[r²SCAN] Ca₂Co₃Fe₂O₁₀ [P1]: calculated electronic band gap = 0.75 eV
[HSE] Lu₂ZrO₄(SeO₄) [I-4]: calculated electronic band gap = 4.64 eV
[r²SCAN] Ni₄BeB [P6₂22]: density = 7.93 g/cm^3, energy above the convex hull of competing phases = 61 meV per atom, energy of cohesion = 5.02 eV atom⁻¹, density of states at the Fermi level = 0.66 per eV per atom
[r²SCAN] NdBi2AuO4 [P4/mmm]: average volume per atom = 17.6 Å3/atom
[r2SCAN+U] LiMnVCl₆ [Pnn2]: ΔEf = -1.64 eV atom⁻¹
[r2SCAN+rVV10] gamma-MnS [P63mc]: current spin polarization P (maximized over direction) = 0.0 %, maximum altermagnetic spin splitting = 0.00 eV, mean altermagnetic spin-splitting energy ⟨ΔE⟩ = 0.000 eV, energy gain of the most stable altermagnetic configuration over the lowest non-altermagnetic one = -53.5 meV per magnetic atom
[r²SCAN] K2LiFe3Se4 [Cm]: density = 4.25 g/cm^3, energy of cohesion = 3.61 eV atom⁻¹
[a learned potential, on a structure that the potential relaxed and DFT didn't] ZrPd2Zn [P4/mmm]: MLIP-relaxed volume (no DFT relaxation) = 15.82 Å3/atom, MLFF formation energy E_form of the MLFF-optimised structure without DFT re-optimisation = -0.650 eV atom⁻¹, ML-potential decomposition energy (negative if stable, structure relaxed by the potential and not by DFT) = 83 meV per atom
[r2SCAN+rVV10] wurtzite manganese selenide: density = 4.51 g/cm^3, energy of cohesion = 3.98 eV atom⁻¹ [observed: MnSe (cubic, Fm-3m): density = 5.45 g/cm³ (298 K); MnSe (α, Fm-3m): cohesive energy = 697.9 kJ/mol, or 3.617 eV per atom (0 K, mass spectrometry)]
[r2SCAN+rVV10] BaSrP₂Se₆ [Pc]: average volume per atom = 27.8 Å3/atom
[GW (G0W0@r2SCAN)] B2 cesium chloride: calculated electronic band gap = 8.40 eV [observed: band gap = 8.3 eV]
[r²SCAN] ScTa₄N₅ [R-3m]: ΔEf = -1.49 eV atom⁻¹